A slab model of the (110) surface of Sc2RuSn (ca. 9 Å thick, in the ordered crystal's own setting, outermost Ru sites occupied by Rh) was studied in r2SCAN-L, where its calculated band gap equals 0.00 eV. The (010) surface plane of Mg2ZnO3 [No. 40] (4.0 Å thick layer) was studied in DFT-PBEsol, where its calculated band gap equals 2.28 eV. Within optPBE-vdW, a (11-20) film of Pt2Ag (about 12 Å thick ({110} on the underlying cubic axes), with Cu for the outermost Ag) is found to have a calculated band gap of 0.00 eV. The (10-10) surface of CsKNa2Te2 [P-3m1] (13.9 Å film) was studied in sX-LDA, where its calculated band gap equals 1.53 eV. Within DFT-PBEsol, the (100) surface plane of MnFeAl2 [No. 119] (7.2 Å thick layer) is found to have a calculated band gap of 0.00 eV. Within hybrid DFT (HSE06), a (100) film of TiNi2Al5 (about 8 Å thick (on the ordered crystal's own axes), with Ru for the outermost Al) is found to have a calculated band gap of 0.00 eV. A (110) film of LaAu2 (about 8 Å thick, with Cu for the outermost Au) was studied in BLYP, where its calculated band gap equals 0.00 eV. Within HSEsol, the (100) surface of SrCrMn2F8 [Cmmm] (10.5 Å film) (remark: not the ground state) is found to have a calculated band gap of 2.25 eV. Within DFT (r2SCAN), Ni2Co3Cu3Al8 [No. 38] is found to have a calculated band gap of 0.00 eV. Within hybrid DFT (HSE06), K2LaReN4 [No. 82] is found to have a calculated band gap of 3.07 eV. A sheet of MgTe [R-3m] (2 layers) was studied in r2SCAN+D3(BJ), where its calculated band gap equals 3.04 eV. Measurements on bulk MgTe (phase not stated) find a band gap of 3.6 eV. The (100) surface plane of Pd8Te [No. 139] (8.3 Å thick layer) was studied in HISS, where its calculated band gap equals 0.00 eV. Within HSEsol, the (010) surface plane of CaAuBiSe3 [No. 11] (4.0 Å thick layer) is found to have a calculated band gap of 1.95 eV. Within hybrid DFT (HSE06), the (100) surface plane of AgZnPS4 [No. 82] (14.2 Å thick layer) is found to have a calculated band gap of 3.59 eV. As measured, bulk AgZnPS4 (Pna21) has an optical gap of 2.76 eV (at an unstated temperature). InGaP2 [No. 166] was studied in HISS+SOC, where its calculated band gap equals 0.88 eV. When Ga0.5In0.5P (alloy, F-43m) is measured, the band gap is 1.85 eV (direct). Within DFT-PBEsol, the (110) surface of AgAl8 [I4/mmm] (12.1 Å film) is found to have a calculated band gap of 0.00 eV. The (100) surface plane of In4GaNAs4 [No. 82] (9.1 Å thick layer) was studied in HSE03, where its calculated band gap equals 1.32 eV. Within hybrid DFT (HSE06), MnRh5In4 [No. 123] is found to have a calculated band gap of 0.00 eV. Within hybrid DFT (HSE06), a slab model of the (100) surface of Sr2Ni3 (around 8 angstroms thick, outermost strontium swapped out for europium) is found to have a calculated band gap of 0.00 eV. The (001) surface plane of ZrCoGa2 [No. 63] (9.5 Å thick layer) was studied in DFT (r2SCAN), where its calculated band gap equals 0.00 eV. The (110) surface plane of Ti4AuIn3 [No. 123] (4.2 Å thick layer) was studied in hybrid DFT (HSE06), where its calculated band gap equals 0.00 eV. Within hybrid DFT (HSE06), the (010) surface of Sc3RhGaAl2Sn2 [Amm2] (6.0 Å film) is found to have a calculated band gap of 0.00 eV. Within hybrid DFT (HSE06), the (10-10) surface of D019 Ti3In [P63/mmc] (15.2 Å film) is found to have a calculated band gap of 0.00 eV. Within hybrid DFT (HSE06), Ca2Ag6Zn [No. 164] is found to have a calculated band gap of 0.00 eV. L21 YAu2In was studied in DFT-PBEsol, where its calculated band gap equals 0.00 eV. Within MS2, GaAl3As2Sb2 [No. 6] is found to have a calculated band gap of 1.05 eV. Within DFT-PBEsol, IrCoPbO6 [P-31m] is found to have a calculated band gap of 0.00 eV. The (110) surface plane of ScAgCuIn [No. 216] (11.5 Å thick layer) was studied in HSE12, where its calculated band gap equals 0.00 eV. The (001) surface plane of Mo2Rh2Pt5 [No. 12] (15.6 Å thick layer) was studied in hybrid DFT (HSE06), where its calculated band gap equals 0.00 eV. Within hybrid DFT (HSE06), the (001) surface plane of Pb2SSe [No. 141] (9.0 Å thick layer) is found to have a calculated band gap of 1.19 eV. Measurements on bulk PbS0.5Se0.5 (alloy, Fm-3m) find a band gap of 0.33 eV (300 K). Hf2NiZnN [No. 129] was studied in hybrid DFT (HSE06), where its calculated band gap equals 0.00 eV. The (100) surface plane of CaNiGe [No. 129] (8.3 Å thick layer) was studied in DFT (r2SCAN), where its calculated band gap equals 0.00 eV.